DFT results

Calculations on CsVSe2 (C2/c, no. 15) with r2SCAN yield a lowest ω_opt(Γ) (< 0 if imaginary) of 32.72 cm-1.

With HSE06, we obtain for CaCuF4 (P2_1/c, no. 14) an average distance from the Ca site to its 6 nearest neighbors of 2.266 Å.

Calculations on Y2PdAg (P4/mmm) (+2% biaxial strain in the (110) plane) with r2SCAN yield an a of 3.548 Å, a c lattice constant of 7.335 Å, a density of 7.056 g cm⁻³, a mean nearest-neighbour distance of 3.037 Å, a distance from silver to the closest atom in its first coordination shell of 3.131 Å and a longest Ag–neighbour distance in the first coordination sphere of 3.668 Å.

Calculations on Cu2GaBTe4 (I-4) with PBEsol+D3(BJ) yield a ΔEf of 0.0 eV/atom.

With HSE06, we obtain for Rh2O3(II)-type In2O3 (+1.5% uniaxial strain along [010]) a computed direct band gap of 2.414 eV. Measurements on unstrained In2O3 (Ia-3) find a band gap of 2.89 eV.

With HSE06, we obtain for Fr2RhF5 (P4/mmm) a computed electronic band gap of 2.5 eV.

Calculations on ZnNi5V4O16 (C2/m) with PBEsol (remark: doubtful) yield a hole effective mass mh* harmonically averaged over directions of 1.923 m₀.

With PET-OMat-S (machine-learned potential), we obtain for LuZrTi2P2 (I4mm, no. 107) a lowest ω_opt(Γ) (< 0 if imaginary) of 121.2 cm-1.

With HSEsol, we obtain for Cu4BP (P4/mmm, no. 123) (on the lattice of Ni4BP) a density of electronic states g(E) within roughly 0.2 eV on either side of the Fermi level of 0.302 states/eV per atom.

With PBEsol+DMFT, we obtain for Fe7Al2 (P-3m1) (at 9 GPa) a largest paramagnetic-state d-shell local moment at long times of 2.228 μB and a max. instantaneous d moment of 2.549 μB.

Calculations on K2NiF4-type Ca2SiO4 (I4/mmm) with PBEsol yield an average volume per atom of 11 Å3/atom. As measured, Ca2SiO4 (P21/c) has a volume of 12.32 Å³/atom (diffraction).

With LDA, we obtain for ordered Ga0.5Al0.5As0.25Sb0.75 (P3m1, no. 156) an average volume per atom of 27 Å3/atom.

With r2SCAN, we obtain for CaPdLiZn (R3m) a ΔEf of -0.4 eV/atom.

With SCAN, we obtain for ordered Ga0.6Al0.4As0.2Sb0.8 (R3m, no. 160) (-1.6% uniaxial strain along [0001]) a density of electronic states g(E) within roughly 0.2 eV on either side of the Fermi level of 0.041 states/eV per atom.

With WC, we obtain for HgZn5S6 (P3m1, no. 156) a ΔEf of -0.7 eV/atom.

With r2SCAN+rVV10+SOC, we obtain for AlSiTe3 (P-31m, no. 162) a computed electronic band gap of 1.2 eV.